Calculated properties

| crystal | space group | system | experiment | method | remark | result |
|---|---|---|---|---|---|---|
| ZnSiO3 | No. 155 | - | - | DFT-r2SCAN | - | me* 0.34 m0 |
| Ba2Zn | No. 139 | - | - | DFT-r2SCAN | - | ρab (phonon-limited, 300 K) 41.33 micro-ohm cm; phonon contribution to the c-axis resistivity at 300 K 55.05 micro-ohm cm; electron-phonon coupling strength λ 0.499; electron mean free path at 300 K 4.550 nm |
| BaZrCu | No. 129 | - | - | mBEEF | - | formation enthalpy 0.10 eV atom⁻¹ |
| Sr7CaP4 | No. 160 | - | - | DFT-r2SCAN | - | atomic volume 41.9 A^3/atom |
| L10 MnRh | - | - | ordered moment 2.3 μB (tetragonal CuAu (L1_0) type, for Mn, 77 K, neutron diffraction) | DFT-r2SCAN | - | DOS near EF (about ±0.2 eV) 0.830 states/eV per atom; average band velocity magnitude at EF 3.993 10⁵ m/s; spin polarisation in the vicinity of the Fermi level 65.63 %; maximum atom-resolved spin moment 3.771 Bohr magnetons |
| GeSi3 | R3m | - | - | M06-SX | - | calculated lowest direct bandgap 1.758 eV |
| FeCu4S4 | No. 121 | - | - | DFT-r2SCAN | without LO-TO splitting | highest optical phonon frequency at Γ 371 cm^-1 |
| zincblende InP | - | +2.4% [110] uniaxial strain | InP (F-43m): highest zone-centre phonon 304 cm⁻¹ (at room temperature, by Raman scattering, on a single crystal) | DFT-PBEsol | without LO-TO splitting | highest optical phonon frequency at Γ 296 cm^-1 |
| ScGa2Al2N5 | No. 160 | biaxial ε∥ = +1%, (0001) plane | - | evGW0@r²SCAN | - | calculated lowest direct bandgap 3.910 eV |
| YInP2O8 | No. 119 | - | - | DFT-r2SCAN | - | atomic volume 11.5 A^3/atom |
| Cr3Ge | Pm-3n | - | - | DFT-PBEsol | - | atomic volume 11.6 A^3/atom |
| φ-AgIn2 | No. 140 | at a pressure of 1 GPa | - | vdW-DF-cx | - | DOS near EF (about ±0.2 eV) 0.391 states/eV per atom |
| CsRbTe | P4/nmm | - | - | RS-DDH | - | calculated bandgap energy 3.55 eV |
| Mg2EuAs2 | No. 164 | - | - | DFT-HSE06 | without LO-TO splitting | highest optical phonon frequency at Γ 270 cm^-1 |
| Cd3Zn2S5 | No. 119 | - | - | DFT-r2SCAN | - | crystal density 4.554 g/cc; average nearest-neighbour interatomic distance 2.428 angstrom; a 3.992 angstrom; lattice constant c 28.76 angstrom; Zn-site bond length averaged over the 4 nearest neighbours 2.361 angstrom |
| TiSn2Te6 | No. 162 | - | - | r²SCAN+D3(BJ) | - | minimum optical phonon frequency ω_min at the Γ point (imaginary modes negative) 31.63 cm^-1 |